BiSb3Te6 in R3m, -1% biaxial strain in the (0001) plane by PBE+D3(BJ) (remark: doubtful: the gap is so narrow that the bands may be crossed or inverted) → computed direct band gap 0.035 eV; vs measured: unstrained BiSb3Te6 (alloy, R-3m): band gap 0.17 eV (FTIR absorption edge)